DFT results

SnPbSeTe [P4/mmm, No. 123], biaxial ε$_{∥}$ = -3%, (001) plane by MACE-MPA-0 (machine-learned potential) -> volume 30.2 Å³ per atom
ZrAl3-type InPd$_{3}$, initial structure: I4/mmm, variant 1 by PET-OMAD-S (machine-learned potential) -> volume 15.6 Å³ per atom
cubic perovskite SnCaO$_{3}$ [Pm$\bar{3}$m, No. 221] by DFT-PBEsol -> volume 13.1 Å³ per atom [experimental value: volume 10.97 Å³/atom (diffraction)]
NbTaSi [Ima2] by MACE-MPA-0 (machine-learned potential) -> volume 16.2 Å³ per atom
NaCl-type LaS by DFT-PBE -> volume 25.4 Å³ per atom [experimental value: volume 24.24 Å³/atom (diffraction)]
NbTaC [P3m1, No. 156] by DFT-PBE -> volume 14.1 Å³ per atom
In3NPAs [P3m1] by DFT-PBEsol -> volume 22.7 Å³ per atom
FeMnBi$_{2}$O$_{6}$ [P4/mmm, No. 123] by CHGNet 0.3.0 (machine-learned potential) -> volume 12.1 Å³ per atom
ordered Sc$_{0.75}$In$_{0.25}$N [Pm$\bar{3}$m, No. 221] by LAK -> volume 12.0 Å³ per atom
SnMgH$_{3}$ [Cmcm, No. 63], at a pressure of 4 GPa by DFT-PBEsol -> volume 11.0 Å³ per atom
ZrTaC2 [R-3m] by vdW-DF2 -> volume 12.7 Å³ per atom
W2Ag [Fmmm], -1.5% uniaxial strain along [100] by PET-OMAD-S (machine-learned potential) -> volume 15.9 Å³ per atom
GaScAl2O6 [R3], -0.75% biaxial strain in the (0001) plane by PET-MAD-S 1.6+D3(BJ) (machine-learned potential) -> volume 9.4 Å³ per atom
A-type Sc$_{2}$O$_{3}$ by DFT (LDA) -> volume 10.5 Å³ per atom [experimental value: Sc2O3 (Ia-3): volume 11.80 Å³/atom (diffraction)]
SnGe2 [I4/mmm] by DFT (LDA) -> volume 20.6 Å³ per atom
Al$_{2}$InBSb$_{4}$ [P3m1, No. 156] by DFT (r2SCAN) -> volume 28.1 Å³ per atom